According to LDA, MoB2 (P6_3/mmc) has a volume of 8.8 Å³ per atom. As measured, MoB2 (P6/mmm) has a volume of 8.27 Å³/atom (diffraction).
According to PBEsol, MgAuAl (Cmcm) has a volume of 17.9 Å³ per atom.
According to r²SCAN, Zr2TiCo6Sn3 (Immm) has a volume of 14.9 Å³ per atom.
At the optB88-vdW level, In2AlGaAs2Sb2 (Pm) ((001) plane strained biaxially by +3%) shows a volume of 31.3 Å³ per atom.
According to optB88-vdW, SrCu4P2 (R-3m) has a volume of 16.0 Å³ per atom.
At the HSE06 level, Hf4Te3Se (C2) shows a volume of 22.3 Å³ per atom.
At the SCAN+rVV10 level, AgO (P42/mmc) shows a volume of 14.3 Å³ per atom. As measured, AgO (C2/c) has a volume of 13.33 Å³/atom (diffraction).
At the PBEsol level, ZrTi2O6 (Cm) (at 5 GPa) shows a volume of 11.1 Å³ per atom.
According to GFN1-xTB (tight binding), Pb6CdSe7 (I4/mmm) ((110) plane strained biaxially by -1%) has a volume of 25.6 Å³ per atom.
According to PET-MAD-S 1.6 (machine-learned potential), Ba2Ag2SeTeF2 (P4mm) ((100) plane strained biaxially by +1.5%) has a volume of 24.3 Å³ per atom.
According to optB88-vdW, La3RuSb (Pm-3m) has a volume of 32.1 Å³ per atom.
According to GFN1-xTB (tight binding), ordered GaP0.75As0.25 (P3m1) has a volume of 22.9 Å³ per atom.
According to HSE06+D3, GaBrI2 (P-1) has a volume of 42.7 Å³ per atom.
According to MS-B86bl, YAu2Mg2 (I4/mmm) has a volume of 21.6 Å³ per atom.
At the HSE06 level, MgCuO2 (Cmme) shows a volume of 9.5 Å³ per atom.
According to PBEsol, YScIn2N4 (I-4m2) ((001) plane strained biaxially by +3%) has a volume of 13.2 Å³ per atom.
At the r²SCAN level, Y4AsP2Se (P2/m) ((001) plane strained biaxially by -1.5%) shows a volume of 23.1 Å³ per atom.
According to SevenNet-l3i5 (machine-learned potential), TaRuNiZn (F-43m) has a volume of 14.3 Å³ per atom.
At the r²SCAN level, 211 MAX phase V2AlC ((11-20) plane strained biaxially by -0.5%) shows a volume of 11.7 Å³ per atom.
At the r²SCAN level, Cs2NaZnF6 (Fm-3m) shows a volume of 16.5 Å³ per atom.
At the SG4 level, Si (Cmmm) shows a volume of 14.6 Å³ per atom. Experiment gives Si (Fd-3m) a volume of 20.02 Å³/atom (298 K, diffraction).
According to rVV10, Nb4C2SeSTe2 (Cm) ((100) plane strained biaxially by +1.5%) has a volume of 19.1 Å³ per atom.
At the PBEsol level, In3Al4P4As3 (R3m) (at 4 GPa) shows a volume of 22.4 Å³ per atom.
At the r²SCAN+SOC level, TiP-type MoC (at 8 GPa) shows a volume of 10.2 Å³ per atom.
At the PET-MAD-S 1.6+D3(BJ) (machine-learned potential) level, ordered Ga0.5Al0.5N (P3m1) shows a volume of 10.8 Å³ per atom.
According to r²SCAN+SOC, Ca2Ir2Ag (Immm) has a volume of 21.4 Å³ per atom.
At the r²SCAN level, CoNiAg (I4mm) shows a volume of 13.0 Å³ per atom.
According to r²SCAN50, SrSn2As2 (C2/m) has a volume of 27.5 Å³ per atom. Experiment gives SrSn2As2 (R3m) a volume of 27.27 Å³/atom (diffraction).
According to PBEsol, tetragonal CaWO4 has a volume of 12.8 Å³ per atom. In the lab, it shows a volume of 13.02 Å³/atom (298 K, diffraction).
At the r²SCAN level, Cs2HfF6 (P-3m1) shows a volume of 19.5 Å³ per atom. As measured, Cs2HfF6 (P-3m1) has a volume of 19.65 Å³/atom (diffraction).
At the r²SCAN+D3(BJ)-ATM level, Ti2GaN (R-3m) shows a volume of 12.8 Å³ per atom.
At the MACE-MPA-0+D3(BJ) (machine-learned potential) level, LaAsO4 (I41/amd) shows a volume of 15.1 Å³ per atom.